First-principles data

Crystal & Symmetry & Case & Method & Remark & Result & lab value \\
\hline
Au3AlSbBi & P21/m, #11 & - & PET-MAD-S 1.6 (machine-learned potential) & doubtful: it relaxed to a cell whose proportions differ from the given one's by over 8% & cell volume per atom 22.9 A^3/atom & - \\
Ag2Co5Cu & Cmmm & - & DFT (r2SCAN) & - & cell volume per atom 12.7 A^3/atom & - \\
Pb5Ge2Sn3 & Imm2, #44 & - & r2SCAN+rVV10 & - & theoretical Eg 0.00 eV & - \\
Al2RuTi & F-43m, #216 & +2.25% equibiaxial strain in (111) & hybrid DFT (HSE06) & - & theoretical direct band gap 0.788 eV; hole effective mass (harmonic mean over directions) 0.528 m₀; energy difference ΔE with respect to the unstrained lattice 15.77 meV atom⁻¹; half-trace of the in-plane stress tensor (compression negative) 8.095 GPa & - \\
Ga3Al5P4As4 & Cm, #8 & - & DFT (r2SCAN) & - & theoretical Eg 0.71 eV & - \\
distrontium iridium tetroxide & I4/mmm, #139 & pressurized to 15 GPa & DFT (r2SCAN) & - & N(E) within ~0.2 eV of EF 0.458 states/eV per atom & - \\
BaSiS3 & C2/m & - & PBEsol+D3(BJ) & - & theoretical Eg 2.77 eV & - \\
Hg2TeS & P1, #1 & +1.2% uniaxial deformation along [100] & DFT-PBEsol & - & energy difference ΔE with respect to the unstrained lattice 0.249 meV atom⁻¹; stress along the uniaxial loading direction (positive for tension) 0.263 GPa & - \\
In3Sc4N7 & I4/mmm, #139 & - & DFT-PBEsol & - & cell volume per atom 11.8 A^3/atom & - \\
silver indium ditelluride & I-42d, #122 & +1% equibiaxial strain in (100) & DFT (r2SCAN) & - & cell volume per atom 34.3 A^3/atom & unstrained AgInTe2 (I-42d): volume 33.02 Å³/atom (diffraction) \\
V4IrNi3 & R-3m & at 4.5 GPa & DFT-PBEsol & - & length of lattice vector a 4.083 angstrom; c-axis lattice parameter 19.99 angstrom; density 9.871 g/cm^3; ⟨dNN⟩ 2.375 angstrom; min. Ir–1NN distance 2.596 angstrom; distance from iridium to the furthest atom in its first coordination sphere 2.716 angstrom & - \\
SnTiBa2O6 & P4/mmm, #123 & -0.75% uniaxial deformation along [001] & rigid-ion Morse (force field) & - & energy difference ΔE with respect to the unstrained lattice 0.435 meV atom⁻¹; stress along the uniaxial loading direction (positive for tension) -1.399 GPa & - \\
Nb4Hf & C2/m, #12 & - & HSEsol & - & N(E) within ~0.2 eV of EF 1.063 states/eV per atom & - \\
Co3RuW2 & R-3m, #166 & - & DFT (r2SCAN) & - & heat of formation 0.13 eV per atom & - \\
Ga2SrP2 & P63/mmc, #194 & - & PET-OMat-S (machine-learned potential) & - & heat of formation -0.66 eV per atom & - \\
Co5Ir & P-62m, #189 & - & MACE-MPA-0 (machine-learned potential) & - & K0 212 GPa & - \\
cobaltic chloride & C2/m, #12 & - & r2SCAN+rVV10 & - & polycrystalline shear modulus in the Voigt-Reuss-Hill approximation 18.55 GPa; E_Hill 46.44 GPa; VRH Poisson's ratio 0.252 & - \\
BiCrI6 & C2 & - & r2SCAN+rVV10 & - & largest atomic spin magnetic moment 3.165 Bohr magnetons & - \\
Zn2MgTe3 & Imm2, #44 & - & DFT-PBEsol & - & theoretical Eg 1.51 eV & - \\
Co2WHf3Ge3 & Amm2, #38 & - & DFT (r2SCAN) & - & N(E) within ~0.2 eV of EF 0.504 states/eV per atom & - \\
AlAsO4 & C2221 & -3% biaxial strain in the (001) plane, other dimensions held & HLE16 & - & hole effective mass (harmonic mean over directions) 3.492 m₀ & - \\
FeRbCs2F6 & I4/m, #87 & ferromagnetic (110) planes stacked antiferromagnetically & DFT-PBEsol & - & magnetic moment 0.00 Bohr magnetons per atom & - \\
HfMoSi & P-62m & - & DFT (r2SCAN) & - & cell volume per atom 16.4 A^3/atom & - \\
Ga2Sc3Y3N8 & R3m, #160 & - & DFT-PBEsol & - & hole effective mass (harmonic mean over directions) 0.581 m₀ & - \\